{"compound": "Ir3Co7", "space_group": "P3m1", "system": "+1% biaxial strain in the (0001) plane", "method": "PET-OMat-S (machine-learned potential)", "E_strain [meV atom⁻¹]": 3.298, "half-trace of the in-plane stress tensor (compression negative) [GPa]": 4.291}
{"compound": "TiRu2Al", "space_group": "P4/mmm", "method": "SevenNet-l3i5 (machine-learned potential)", "average volume per atom [Å³ per atom]": 14.2}
{"compound": "SbIn2Bi3", "space_group": "P-6m2", "method": "CHGNet 0.3.0 (machine-learned potential)", "average volume per atom [Å³ per atom]": 33.5}
{"compound": "Li₄O₄Ti", "space_group": "Cmcm", "system": "shear strain of +6.75% between the [001] and [010] directions", "method": "PBEsol", "remark": "doubtful", "electron band mass [m₀]": 3.71}
{"compound": "AlO₃Sc", "space_group": "I4/mcm", "method": "PBEsol", "electron band mass [m₀]": 1.19}
{"compound": "Co₂Ti", "space_group": "P6₃/mmc", "method": "rVV10", "remark": "doubtful: it includes the strain energy of another functional's geometry", "formation enthalpy [eV/atom]": -0.29}
{"compound": "AuF₄Ga", "space_group": "Cmmm", "method": "r2SCAN", "calculated energy band gap [eV]": 0.65}
{"compound": "CuO₃Sn₂", "space_group": "P4/nmm", "method": "PBEsol", "calculated energy band gap [eV]": 0.00}
{"compound": "KSrCO3F", "space_group": "P-6m2", "method": "r2SCAN", "average volume per atom [Å³ per atom]": 16.0, "experiment": "volume = 16.07 Å³/atom (293 K, diffraction)"}
{"compound": "O₃Y₂", "space_group": "Pbcn", "system": "in the unit cell of In₂O₃", "method": "PBE", "static dielectric constant ε0": 17.3, "experiment": "unstrained O3Y2 (Ia-3): static permittivity = 15 (approximate value)"}
{"compound": "CdPbSeTe", "space_group": "R3m", "method": "AM05", "lowest optical phonon frequency at Γ (imaginary shown as negative) [1/cm]": 52.53}
{"compound": "BGaP₂", "space_group": "P3m1", "system": "biaxial ε∥ = -1.6%, (0001) plane", "method": "PBEsol", "remark": "without LO-TO splitting", "maximum zone-center phonon frequency (no LO-TO splitting) [1/cm]": 712}
{"compound": "rutile O₂Sn", "system": "at a pressure of 4 GPa", "method": "PBE", "remark": "without LO-TO splitting", "maximum zone-center phonon frequency (no LO-TO splitting) [1/cm]": 726, "experiment": "O2Sn (rutile, P42/mnm) at ambient pressure: highest zone-centre phonon = 779.2 cm⁻¹ (powder, Raman)"}
{"compound": "HfTi2GeO8", "space_group": "Cm", "method": "vdW-DF2", "average volume per atom [Å³ per atom]": 12.9}
{"compound": "As₃Ga₆P₂Sb", "space_group": "Cm", "system": "shear strain of +6.75% between the [100] and [010] directions", "method": "PBEsol", "E_strain [meV atom⁻¹]": 11.69, "shear stress τ [GPa]": 2.424}
{"compound": "BiC₂Nb", "space_group": "P6₃mc", "method": "rev-vdW-DF2", "formation enthalpy [eV/atom]": 0.84}